an independent-particle absorption spectrum (r2SCAN, shifted to HSE06's gap) gives Hg$_3$Ge$_3$Si$_5$O$_{17}$ [C2] a birefringence value (Δn) at λ = 589 nm of 0.608, an index of refraction at 589 nm of 2.04 and a theoretical offset of the absorption edge above E$_g$ of 0.65 eV.
Boltzmann equation in r2SCAN gives ZrPrO$_2$N [P2$_1$/c] a wave-like tunneling fraction of the lattice thermal conductivity at 300 K from the Boltzmann transport equation with r2SCAN of 11 %, a Tr(κ$_L$)/3 at 300 K from DFT (r2SCAN) and the Boltzmann transport equation of 5.41 W m⁻¹ K⁻¹, a κ$_L$,max/κ$_L$,min (r2SCAN, 300 K) of 1.2, a r2SCAN phonon thermal conductivity κ$_{ph}$ in the direction of poorest heat conduction at 300 K of 5.00 W m⁻¹ K⁻¹ and a r2SCAN average phonon linewidth-to-frequency ratio at 300 K of 2.6 %.
a calculation of effective masses (r2SCAN on HSE06+D3's structure, without spin-orbit coupling) gives GaInTe$_2$ [P6$_3$mc] a mean hole effective mass m$_h$* of 0.23 m0, an electron density-of-states effective mass of 0.57 m0, an electron effective mass in the lightest direction of 0.25 m0, a largest principal value of the conduction-band effective mass tensor of 0.26 m0, an interband spacing to the next-higher band at the electron band edge of 0.86 eV and a m*$_{DOS}$,h of 0.43 m0.
r2SCAN predicts that KLiCuF5 [Amm2] has a V/N of 12.2 Å^3/atom.
G0W0 with spin-orbit coupling predicts that tetragonal rutile SnO$_2$ has a theoretical band gap of 3.41 eV. In the lab, SnO2 (P42/mnm) shows a band gap of 3.6 eV (bulk).
r2SCAN+rVV10 gives Cs$_2$Te [Fm$\bar{3}$m] a formation enthalpy of -1.24 eV/atom. Experiment gives Cs2Te (Pnma) a formation enthalpy of -363 kJ/mol (at 298.15 K, by solution calorimetry).
r2SCAN predicts that ZrB [Cmcm] (remark: the magnetic order is undecided) has a net magnetic moment μ of 0.12 μB/atom.
r2SCAN gives ZrF$_4$ [P2$_1$/c] a formation enthalpy of -4.04 eV/atom. In the lab, ZrF4 (β, monoclinic, C2/c) shows a formation enthalpy of -456.8 kcal/mol (single crystal, 298.15 K).
r2SCAN+rVV10 gives BiCa$_6$AsN$_2$ [P4/mmm] a V/N of 22.0 Å^3/atom.
r2SCAN predicts that K$_4$GeP$_4$S$_{12}$ [C2/c] has an electronic part of the relative permittivity (ε$_{el}$) of 4.17.
r2SCAN+rVV10 predicts that AlLi$_2$Cl$_5$ [P$\bar{1}$] (remark: without LO-TO splitting) has an ω$_{max}$(Γ) of 503 cm^-1.
r2SCAN gives RbGeBrCl$_2$ [Pna2$_1$] a high-frequency dielectric constant ε$_∞$ (r2SCAN) of 3.14.
r2SCAN+rVV10 predicts that AcTe$_2$Se [Cmcm] (ISPIN = 1) has a density ρ of 7.37 g cm⁻³, a cohesive energy of 4.36 eV/atom and a DOS(E$_F$) of 0.168 per eV per atom.
an optimally tuned hybrid (PBE-based, with a spin-orbit correction) predicts that CsLi(NH2)2 [P6222] has a theoretical direct–fundamental bandgap difference (optimally tuned hybrid functional) of 0.05 eV.
HSE06 predicts that MoRbO$_3$F [P2] has a theoretical smallest valence-to-conduction band separation at the same k-point of 4.89 eV.
r2SCAN+rVV10 gives ZnPtSr$_2$Ge$_2$ [Pmmn] a V/N of 24.1 Å^3/atom.